{"compound": "sodium aluminum molybdate", "space_group": "P-3m1", "method": "hybrid DFT (HSE06)", "calculated band gap [eV]": 5.51, "experiment": "NaAlMo2O8 (monoclinic, C2/c): optical gap = 4.5 eV (ceramic, diffuse reflectance)"}
{"compound": "platinum monogermanide", "space_group": "R-3m", "method": "hybrid DFT (HSE06)", "calculated band gap [eV]": 0.00, "experiment": "PtGe (Pnma): band gap = 0 eV (a metal, no gap)"}
{"compound": "AlGa3P2Sb2", "space_group": "P3m1", "system": "fixed Ga3AlAs2Sb2 cell", "method": "MN12-SX", "calculated band gap [eV]": 0.00}
{"compound": "NbTiHf2N4", "space_group": "P3m1", "method": "OFR2", "calculated band gap [eV]": 0.00}